{"formula": "HfP2S6", "sg": "Fdd2", "xc": "HSE06", "theoretical energy band gap [eV]": 3.34}
{"formula": "Li3Ca4Al2H9", "sg": "I4mm", "xc": "r²SCAN", "remark": "the crystal is unstable", "H2 release energy [eV per molecule]": -1.57}
{"formula": "SrPd2Ge2", "sg": "I4/mmm", "xc": "r²SCAN", "shear modulus μ [GPa]": 34, "Young modulus [GPa]": 91}
{"formula": "MgSiO2(OH)2", "sg": "P21/c", "xc": "HSE06+D3", "total magnetic moment per atom [μ_B/atom]": 0.00}
{"formula": "Be5(BF4)2F8", "sg": "C2", "xc": "DD-r²SCANH", "energy by which the lowest direct gap exceeds the band gap with the DD-r2SCANH functional [eV]": 0.01}
{"formula": "MgY4P3", "sg": "P63/mmc", "xc": "r²SCAN", "total magnetic moment per atom [μ_B/atom]": 0.10}
{"formula": "WNbTlO6", "sg": "Ima2", "xc": "an optimally tuned hybrid (PBE-based, with a spin-orbit correction)", "theoretical E_g,dir − E_g,fund (OT hybrid functional) [eV]": 0.01}
{"formula": "SrCaC2O6", "sg": "P21/c", "xc": "r²SCAN", "bulk modulus K [GPa]": 74}
{"formula": "Ca2Pd2Zn", "sg": "Immm", "xc": "PBE", "formation energy from the elements [eV per atom]": -0.69}
{"formula": "Bi2O2Se", "sg": "Pnma", "measured": "Bi2O2Se (I4/mmm): formation enthalpy -438 kJ/mol (give or take 0.035, at 298 K, from decomposition pressures)", "xc": "r²SCAN+rVV10", "formation energy from the elements [eV per atom]": -1.02}
{"formula": "MnAgF5", "sg": "P-1", "xc": "r²SCAN+U", "max. atomic moment [μB]": 2.93, "saturation magnetisation μ_0M_s [T]": 0.36, "absolute value of the spin polarization at E_F [%]": 100, "min(E_non-FM) − E_FM [meV per magnetic atom]": 26}
{"formula": "PaLuBa2O6", "sg": "R-3", "xc": "r²SCAN", "average volume per atom [A^3/atom]": 16.4}
{"formula": "Pb2Fe5O10", "sg": "C2/m", "xc": "r²SCAN", "average volume per atom [A^3/atom]": 12.0}
{"formula": "ThOF2", "sg": "P63/mmc", "xc": "r²SCAN", "theoretical E_g (direct) [eV]": 5.60}
{"formula": "RhNb6Ge", "sg": "Pm-3", "xc": "PBE", "total magnetic moment per atom [μ_B/atom]": 0.00}
{"formula": "MnThI6", "sg": "C2", "xc": "r²SCAN+U+rVV10", "average volume per atom [A^3/atom]": 41.4}
{"formula": "RhPdBi4", "sg": "I422", "xc": "r²SCAN", "formation energy from the elements [eV per atom]": -0.08}
{"formula": "OsCrSr2O6", "sg": "P21/m", "measured": "OsCrSr2O6 (R-3): ordered moment 2.03 μB (for Cr, give or take 0.3, at 2 K, by neutron diffraction, on a powder); OsCrSr2O6 (R-3): saturation moment per atom 0.022 μB (polycrystal, 4.5 K, vibrating-sample magnetometry up to 35 T)", "xc": "r²SCAN+U", "max. atomic moment [μB]": 2.29, "saturation magnetisation μ_0M_s [T]": 0.00, "min(E_non-FM) − E_FM [meV per magnetic atom]": -224}
{"formula": "ScCr2Al4", "sg": "I4/mmm", "xc": "r²SCAN", "theoretical density [g cm⁻³]": 3.80, "decomposition energy (negative if stable) [meV per atom]": 65, "cohesive energy per atom [eV per atom]": 3.92, "DOS at the Fermi level [per eV per atom]": 0.43}
{"formula": "La2Ta2O7Br2", "sg": "C2/m", "xc": "HSE06", "theoretical energy band gap [eV]": 3.88}
{"formula": "4H-SnS2", "measured": "band gap 2.22 eV (4-layer polytype, optical absorption)", "xc": "GW (G0W0@r²SCAN)", "theoretical energy band gap [eV]": 2.38}
{"formula": "CdNaCsTe2", "sg": "Cmme", "xc": "HSEsol", "theoretical energy band gap [eV]": 2.43}
{"formula": "CuZrB", "sg": "Pmmm", "xc": "r²SCAN", "total magnetic moment per atom [μ_B/atom]": 0.00}
{"formula": "BiPd2Li2", "sg": "R-3m", "xc": "r²SCAN", "average volume per atom [A^3/atom]": 16.8}